Within GGA-PBE, cinnabar HgTe is found to have a lattice constant a of 4.741 Å, a lattice constant c of 10.40 Å, a density of 8.072 g/cm³ and a mean distance to the nearest neighbour of 2.737 Å. As measured, HgTe (coloradoite, F-43m) has a density of 8.04 g/cm³ (average value). In3AlP2As2 (Cm, no. 8) (+1% equibiaxial strain in (001)) was studied in GGA-PBEsol, where its lattice constant a equals 13.88 Å, its lattice constant b equals 4.205 Å, its lattice constant c equals 7.145 Å, its density equals 4.723 g/cm³, its mean distance to the nearest neighbour equals 2.492 Å and its shortest distance from In to its first shell of neighbours equals 2.539 Å. SnGe4SeTe4 (R3m, no. 160) was studied in GGA-PBEsol, where its lattice constant a equals 4.170 Å, its lattice constant c equals 52.38 Å, its density equals 6.306 g/cm³, its mean distance to the nearest neighbour equals 2.837 Å, its shortest distance from Te to its first shell of neighbours equals 2.835 Å and its longest distance from Te to its first shell of neighbours equals 3.118 Å. ordered NbS1.5Se0.5 (P3m1, no. 156) was studied in PBE+D3(BJ), where its lattice constant a equals 3.330 Å, its lattice constant c equals 11.70 Å, its density equals 5.334 g/cm³ and its mean distance to the nearest neighbour equals 2.485 Å. Within GGA-PBE, ordered Hf0.2Zr0.8N (R-3m, no. 166) (-2% equibiaxial strain in (0001)) is found to have a lattice constant a of 3.177 Å, a lattice constant c of 40.40 Å, a density of 8.656 g/cm³, a mean distance to the nearest neighbour of 2.263 Å, a shortest distance from Zr to its first shell of neighbours of 2.271 Å and a longest distance from Zr to its first shell of neighbours of 2.312 Å. BP (R-3m, no. 166) was studied in PBE+D3(BJ), where its lattice constant a equals 3.192 Å, its lattice constant c equals 15.63 Å, its density equals 3.018 g/cm³ and its mean distance to the nearest neighbour equals 1.854 Å. As measured, BP (cubic, F-43m) has a density of 2.97 g/cm³. ordered SnS1.5Se0.5 (Ima2, no. 46) (+1% equibiaxial strain in (001)) was studied in GGA-PBEsol, where its lattice constant a equals 7.551 Å, its lattice constant b equals 10.56 Å, its lattice constant c equals 7.318 Å, its density equals 4.698 g/cm³, its mean distance to the nearest neighbour equals 2.598 Å and its shortest distance from Sn to its first shell of neighbours equals 2.571 Å. TmZrSb (I4/mmm, no. 139) (uniaxially strained by +3.6% along [110]) was studied in GGA-PBEsol, where its lattice constant a equals 4.350 Å, its lattice constant c equals 16.13 Å, its density equals 8.319 g/cm³, its mean distance to the nearest neighbour equals 3.053 Å, its shortest distance from Tm to its first shell of neighbours equals 3.087 Å and its longest distance from Tm to its first shell of neighbours equals 3.192 Å. As measured, unstrained TmZrSb (I4/mmm) has a = 4.174 Å (powder X-ray diffraction). Within GGA-PBEsol, Si5Ge7 (Cm) (at 3 GPa) is found to have a lattice constant a of 14.48 Å, a lattice constant b of 3.884 Å, a lattice constant c of 9.292 Å, a density of 4.291 g/cm³, a mean distance to the nearest neighbour of 2.371 Å and a shortest distance from Si to its first shell of neighbours of 2.350 Å. Na2NiCl4 (I41/amd, no. 141) (treated as non-magnetic) was studied in GGA-PBEsol, where its lattice constant a equals 7.946 Å, its lattice constant c equals 9.135 Å, its density equals 2.838 g/cm³ and its mean distance to the nearest neighbour equals 2.370 Å. Within GGA-PBEsol, Zn4SSe2Te (Pmm2, no. 25) (uniaxially strained by -2% along [100]) is found to have a lattice constant a of 3.940 Å, a lattice constant b of 4.020 Å, a lattice constant c of 11.41 Å, a density of 5.322 g/cm³, a mean distance to the nearest neighbour of 2.421 Å and a shortest distance from Zn to its first shell of neighbours of 2.349 Å. Within GGA-PBEsol, YNbO4 (P-4m2) (at 2 GPa) is found to have a lattice constant a of 3.546 Å, a lattice constant c of 5.319 Å, a density of 6.104 g/cm³, a mean distance to the nearest neighbour of 2.086 Å, a shortest distance from Y to its first shell of neighbours of 2.161 Å and a longest distance from Y to its first shell of neighbours of 2.161 Å. Experiment gives YNbO4 (β-fergusonite, C2/c) at ambient pressure a density of 5.57 g/cm³ (calculated from cell).